Q: What does r2SCAN+rVV10 give for S3SnZr (Pnma, orthorhombic)?
A: The E_f is -1.30 eV atom⁻¹.

Q: What does DFT-r2SCAN give for BFeO4Pb (Pnma, orthorhombic)?
A: The E_f is -1.92 eV atom⁻¹.

Experiment gives Ni2TiSn (Fm-3m) a formation enthalpy of -187 kJ/mol (298 K, direct reaction calorimetry).
Q: What does BEEF-vdW, with its ensemble's spread give for Ni2TiSn (Fm-3m)?
A: The E_f is -0.42 eV atom⁻¹.

As measured, Rh3Th (Pm-3m) has a formation enthalpy of -241 kJ/mol (high-temperature direct synthesis calorimetry).
Q: What does DFT-PBEsol give for Rh3Th (Pm-3m, cubic)?
A: The E_f is -0.67 eV atom⁻¹.

Q: What does HSEsol give for Li2In2SiS6 (Cc)?
A: The E_f is -1.00 eV atom⁻¹.

Task: estimate the DFT-PBEsol result for cubic Laves phase Al2Yb.
Answer: E_f -0.45 eV atom⁻¹

In the lab, VSi2 (P6422) shows a formation enthalpy of -125.52 kJ/mol (298 K).
Q: What does DFT-r2SCAN give for C40 VSi2 (P6422)?
A: The E_f is -0.46 eV atom⁻¹.

In the lab, BH4Li (Pnma) shows a formation enthalpy of -45.9 kcal/mol (298.15 K).
Q: What does DFT-PBE give for BH4Li (Pnma, orthorhombic)?
A: The E_f is -0.34 eV atom⁻¹.